First-principles data

1. Cu2BaS2 [No. 164]: PBEsol+D3 volume 18.8 Å3/atom; vs experiment: Cu2BaS2 (Pnma): volume 19.67 Å³/atom (diffraction)